Calculated properties

We ran LDA on orthorhombic Pb3FeMn2 (Cmmm) (constrained to the Mn2FeSn3 lattice) and found that its magnetic moment per atom is 0.9 Bohr magnetons per atom.
We ran PBEsol on MnFe2Si (P4/mmm) (spins up-up-down) and found that its magnetic moment per atom is 0.3 Bohr magnetons per atom. Experiment gives MnFe2Si (Fm-3m) a saturation moment per atom of 0.55 μB (polycrystal, 3 K, vibrating sample magnetometry).